Simulation summary

Formula & Symmetry & System & Theory & Remark & Result & experiment \\
\hline
chalcopyrite copper indium selenide & I-42d, no. 122 & Cd atom occupying an In lattice site, 1/8 substitution & WC & doubtful: it includes the strain energy of another functional's geometry & substitution energy 0.31 eV & - \\
PbSn & Pmma & (100) surface, 4.7 Å film & GGA-PBEsol & - & electronic DOS in a window of about ±0.2 eV centered on the Fermi energy 0.876 states/eV per atom & - \\
orthorhombic ordered Hf0.5Ti0.5MoSi2 & Pmm2, no. 25 & - & GGA-PBE & - & electronic DOS in a window of about ±0.4 eV centered on the Fermi energy 0.582 states/eV per atom & - \\
orthorhombic palladium monosilicide & - & Sb atom occupying a Si lattice site, 1/16 substitution & GGA-PBE & doubtful: it includes the strain energy of another functional's geometry & substitution energy 1.20 eV & - \\
(1 1 0)-oriented cubic ordered NiGa0.5Al0.5 surface & Fm-3m, no. 225 & 8.1 Å slab & GGA-PBEsol & - & electronic DOS in a window of about ±0.2 eV centered on the Fermi energy 0.491 states/eV per atom & - \\
monoclinic ordered In0.5AlGa0.5O3 & Cm, no. 8 & - & GGA-PBEsol & - & Ga–neighbour distance averaged over the 4 closest atoms 1.995 Å; Al–neighbour distance averaged over the 4 closest atoms 1.785 Å & - \\
hexagonal indium(II) sulfide (InS) & P63/mmc, no. 194 & 2D sheet, 1 monolayer & PBE+D3(BJ) & - & cleaving energy 0.29 J/m^2 & - \\
(1 1 0)-oriented cubic Li2AgSn surface & Fm-3m, no. 225 & 4.5 Å slab & revPBE & - & workfunction 3.28 eV & - \\
tetragonal niobium monophosphide (NbP) & I41md, no. 109 & (1 1 0) face, 5.9 Å slab & PW91 & - & workfunction 3.83 eV & - \\
tetragonal RuFe2Ni & P4/mmm, no. 123 & - & GGA-PBEsol & - & unit-cell parameter a 2.979 Å; unit-cell edge length c 5.206 Å; ρ_calc 9.757 g/cm³; mean distance to the closest neighbouring atom 2.445 Å; Ru–neighbour distance averaged over the 10 closest atoms 2.543 Å & - \\
(0 1 0)-oriented orthorhombic TaNbWC3 surface & Imm2, no. 44 & 6.7 Å slab & WC & - & workfunction 3.69 eV & - \\
rhombohedral ordered In0.5Ga0.5AlSe3 & R3, no. 146 & neutral interstitial H, 30-site supercell, all Δμ = 0 relative to the elemental phases & r²SCAN & - & defect formation energy 1.39 eV & - \\
rhombohedral cesium dichloroiodate (CsICl2) & R-3m, no. 166 & (11-20) face, 15.0 Å slab & GGA-PBEsol & doubtful: it includes the strain energy of another functional's geometry & surface energy γ 0.06 J/m^2 & - \\
niobium(IV) sulfide (NbS2) & - & 2D sheet & PET-MAD-S 1.6 (machine-learned potential) & - & Γ-point frequency of the computational cell's topmost phonon branch 361.4 1/cm & - \\
zinc monoxide (ZnO) & - & - & RPBE+D3 & - & computed Eg^dir 0.882 eV & band gap = 3.37 eV (wurtzite) \\
HfTiO4 & I-4m2 & (100) surface, 3.9 Å film & MACE-MPA-0 (machine-learned potential) & - & surface energy γ 0.59 J/m^2 & - \\
(0 1 0)-oriented orthorhombic WVO4 surface & Cmmm, no. 65 & 13.7 Å slab & WC & - & electronic DOS in a window of about ±0.2 eV centered on the Fermi energy 0.487 states/eV per atom; spin polarization near the Fermi level 47.11 %; max. atomic spin moment ms 1.724 μ_B & - \\
monoclinic Ga2Al5PAs6 & Cm, no. 8 & - & GFN1-xTB (tight binding) & - & transverse elastic wave velocity in the polycrystal 2.734 km/s; ΘD (elastic) 323.4 K & - \\
CdZnTe2 & R3m & (11-20) surface, 9.0 Å film & PBE0@PBE & - & VBM depth below vacuum 6.14 eV & - \\
(1 0 0)-oriented orthorhombic nickel monosilicide surface & Pnma, no. 62 & 5.2 Å slab & GGA-PBE & - & surface energy γ 2.05 J/m^2 & - \\
InAlO3 & R3m & (11-20) surface, 8.1 Å film & WC & doubtful: it includes the strain energy of another functional's geometry & surface energy γ 1.51 J/m^2 & - \\
tetragonal Pt6GaSn & P4/mmm, no. 123 & - & GGA-PBE & - & unit-cell parameter a 4.003 Å; unit-cell edge length c 7.996 Å & - \\
tetragonal K5Sr2As3 & I4/mmm, no. 139 & - & PET-OMat-S+D3(BJ) (machine-learned potential) & - & c44 11.86 GPa & - \\
cubic strontium titanium trioxide & Pm-3m, no. 221 & Ba atom occupying a Sr lattice site, 1/8 substitution & GGA-PBEsol & - & unit-cell parameter a 3.898 Å; average bond length at the dopant site (12 nearest neighbors) 2.791 Å; relative change in mean atomic volume 0.841 % & - \\
monoclinic Pb3Ge8C & Pm, no. 6 & - & LAK & - & electronic DOS in a window of about ±0.4 eV centered on the Fermi energy 0.269 states/eV per atom & - \\
hexagonal ordered Cs0.5Rb0.5MgCl3 & P-6m2, no. 187 & - & GGA-PBE & - & mean atomic volume 29.2 Å³ per atom & - \\
hexagonal CsZnBr3 & P63/mmc, no. 194 & - & RPBE & - & CBM effective mass 0.37 mₑ & - \\
orthorhombic Cs2MnS2 & Ibam, no. 72 & - & r²SCAN & - & magnetic moment 1.00 μB/atom & - \\
(1 1 0)-oriented B2 CoFe surface & - & 7.9 Å slab & r²SCAN & - & electronic DOS in a window of about ±0.2 eV centered on the Fermi energy 0.417 states/eV per atom; spin polarization near the Fermi level -45.05 %; max. atomic spin moment ms 3.090 μ_B & - \\
tetragonal iron monoselenide (FeSe) & P4/nmm, no. 129 & 2D sheet, layer count 2 & LDA & doubtful & workfunction 4.58 eV & FeSe (P4/nmm): work function = 5.05 eV (on the (001) face, by laser photoemission, on a cleaved crystal) \\
W2MoS6 & Cm & - & MACE-MPA-0+D3(BJ) (machine-learned potential) & - & formation energy from the elements -0.97 eV per atom & - \\
orthorhombic ordered W0.5Mo0.5N & Pmc21, no. 26 & Nb atom occupying a Mo lattice site, 1/8 substitution & GGA-PBEsol & - & substitution energy -1.22 eV & - \\